CuF6Tl3 (#166); DFT-r2SCAN; in-plane (ab) electron effective mass: 5.8 m₀
Tl4SnTe3 (I4/mcm); r2SCAN+rVV10; volume per atom: 31.7 Å³/atom [experimental value: volume 31.84 Å³/atom (diffraction)]